formula  space group  system  theory  remark  Debye temperature derived from elastic moduli [K]  experimental value
MgCd3Te4  P-4m2  -  DFT (r2SCAN)  -  168.0  -
Sc2Zr3Co2  C2/m  -  DFT (PBEsol)  -  312.0  -
WN2  R-3m  -  hybrid DFT (HSE06)  -  359.8  -
Sr2Ca3Ir2  C2/m  -  DFT (PBEsol)  -  199.3  -
Hf3V2In3  Immm  -  DFT (PBEsol)  -  235.4  -
PtCu2Al  P4/mmm  -  DFT (r2SCAN)  -  338.7  -
In2B2PAs3  Cm  -  PET-OMAD-S (machine-learned potential)  -  335.5  -
BaCuSn2  Cmcm  -  DFT (PBEsol)  -  233.2  -
Cs4MgCdGe2  C2/m  -  DFT (PBEsol)  -  113.6  -
NaRuS2  P-3m1  -  DFT (PBEsol)  -  337.2  -
Al4GeSb2Se  I-42m  -  DFT (r2SCAN)  -  323.8  -
MgCd2ZnSe4  P-42m  -  DFT (PBEsol)  -  211.8  -
Sr2WTiO6  C2/m  -  DFT (PBEsol)  -  541.0  -
RhPd3  Pmmn  on the lattice of RhNi3  DFT (PBEsol)  -  464.0  -
La4In5O13  Pbam  -  DFT (r2SCAN)  -  388.1  -
Cu2MnSiS3Se  Cm  on the lattice of Cu2CdSiS3Se  DFT (PBEsol)  -  326.8  -
BaZrO3  I4/mcm  -  DFT (PBEsol)  doubtful: two programs disagree under PBEsol  480.0  BaZrO3 (Pm-3m): Debye temperature = 544 K (from elastic constants, ultrasonic pulse echo)
omega-phase Ti  -  -  DFT (LDA)  -  458.2  Ti (phase not stated): Debye temperature = 420 K (mostly from low-temperature calorimetry)
CsAuHgSe2  Cmme  on the lattice of CsAuHgS2  DFT (r2SCAN)  -  117.9  -
TaMo6  Fmmm  -  PET-MAD-S 1.6 (machine-learned potential)  -  383.0  -
SrSi4O9  C2  -  hybrid DFT (HSE06)  -  709.4  -
Li3AgSc4Se8  P-3m1  -  DFT (PBEsol)  -  314.2  -
9R-ZnS  -  -  DFT (PBEsol)  -  354.9  ZnS (cubic, F-43m): Debye temperature = 330 K
VTiAs2  Pmc2_1  -  DFT (r2SCAN)  -  443.9  -